Computed values

Within PET-MAD-S 1.6 (machine-learned potential), GaAl2AsSb2 in Cm is found to have a Debye temperature from elastic constants of 292.9 K.
Within optB86b-vdW, B2 RuAl in Pm-3m is found to have an electronic density of states near the Fermi level (within about 0.4 eV) of 0.743 states/eV per atom, a Drude ħω_p (rms average over x, y and z) of 7.765 eV and a product of resistivity and electron mean free path, averaged over directions of 5.583 10⁻¹⁶ Ω m².
Experimentally, unstrained Cu (Fm-3m) has a resistivity of 1.72 μΩ cm (bulk). Cu in Fm-3m (-2.25% biaxial strain in the (001) plane, other dimensions held) was studied in PBEsol, where its electrical resistivity at 300 K equals 1.5 μΩ cm.
When unstrained ReO3 (Pm-3m) is measured, the density is 7.43 g/cm³. Within PBEsol, cubic ReO3 in Pm-3m (ε_[110] = -1.5%, uniaxial) is found to have a crystal density of 7.426 g/cm³, a mean nearest-neighbour (NN) spacing of 1.870 angstrom, a shortest O–neighbor distance in the first coordination shell of 1.869 angstrom, a first-shell O bond distance (max.) of 1.874 angstrom and a mean lateral strain ε_lat of 0.528 %.
ZnGeN2 in R-3m (biaxially strained by -2.4% in the (0001) plane) was studied in RPBE, where its CBM effective mass equals 0.35 m₀.
Experiment gives GeO2 (amorphous, vitreous) a shear modulus of 18.1 GPa (298 K) and a Young's modulus of 45 GPa (77 K). cristobalite-type GeO2 in P4_12_12 was studied in PBEsol, where its modulus of rigidity (Hill average) equals 23.78 GPa, its Young's modulus (Voigt–Reuss–Hill average) equals 50.94 GPa, its elastic stiffness constant C11 equals 45.99 GPa, its elastic stiffness constant C12 equals 2.95 GPa and its elastic stiffness constant C13 equals 10.14 GPa.
Experiment gives SrO (Fm-3m) at ambient pressure a Poisson's ratio of 0.212 (300 K, Hill average of single-crystal elastic constants). Experiment gives SrO (rock salt, Fm-3m) at ambient pressure a longitudinal speed of sound of 5.674 km/s (single crystal, 300 K, Hill average from single-crystal constants, ultrasonic pulse), a transverse speed of sound of 3.423 km/s (single crystal, 298 K, Hill average from single-crystal constants, ultrasonic pulse) and a Debye temperature of 438.5 K (296 K, from elastic constants, Hill average of single-crystal elastic constants, ultrasonic pulse). rock-salt SrO in Fm-3m (6 GPa) was studied in PBEsol, where its Poisson's ratio (Voigt–Reuss–Hill average) equals 0.266, its polycrystalline longitudinal sound velocity equals 6.237 km/s, its polycrystalline transverse sound velocity equals 3.520 km/s and its Debye temperature from elastic constants equals 462.8 K.
Within PBE, BeCl2 in P3_121 is found to have a CBM effective mass of 0.45 m₀.
ordered In0.5Al0.5N in I-42d was studied in PET-OMAD-S (machine-learned potential), where its bulk modulus equals 162 GPa.
Within PBEsol, PtCuAl in P3m1 is found to have a frequency of the lowest Γ-point optical mode (negative values denote imaginary frequencies) of 86.58 cm⁻¹, a ρ_ph(300 K) in the ab plane of 9.258 μΩ cm, a phonon contribution to the c-axis resistivity at room temperature of 7.324 μΩ cm, an electron-phonon interaction constant lambda of 0.366 and a conduction-electron mean free path at room temperature of 10.14 nm.
Within r2SCAN, TaTiC2 in P4/mmm (1/1 superlattice) is found to have a Drude ħω_p (rms average over x, y and z) of 6.425 eV, an intraband plasma energy for polarisation parallel to the basal plane of 6.403 eV, a ħω_p,c of 6.468 eV, a product of resistivity and electron mean free path, averaged over directions of 9.443 10⁻¹⁶ Ω m², a ρ_0λ within the basal plane of 9.565 10⁻¹⁶ Ω m² and a ρλ product along [001] of 9.207 10⁻¹⁶ Ω m².
SrBi2O6 in P-31m was studied in PBE0@PBE, where its calculated smallest direct gap equals 3.600 eV.
In the lab, LaRu2P2 (I4/mmm) shows a resistivity of 110 μΩ cm (in the basal plane, 300 K, as recorded in the Material Properties Open Database). LaRu2P2 in I4/mmm was studied in PBEsol, where its ρ_ph(300 K) in the ab plane equals 68.93 μΩ cm, its phonon contribution to the c-axis resistivity at room temperature equals 18.64 μΩ cm, its electron-phonon interaction constant lambda equals 0.679 and its conduction-electron mean free path at room temperature equals 3.893 nm.
ScAlN2 in P3m1 was studied in LAK, where its hole effective mass (harmonic mean over directions) equals 3.175 m₀.
hcp Mg in P63/mmc (+4.5% biaxial strain in the (10-10) plane) was studied in r2SCAN (remark: doubtful), where its strain energy equals 15.35 meV atom⁻¹.
When ZnSe (zincblende, F-43m) is measured, the density is 5.262 g/cm³. ZnSe in Fm-3m was studied in PBEsol, where its crystal density equals 6.568 g/cm³, its mean nearest-neighbour (NN) spacing equals 2.633 angstrom, its a-axis length equals 5.265 angstrom and its minimum pair distance r_min around Zn sites equals 2.633 angstrom.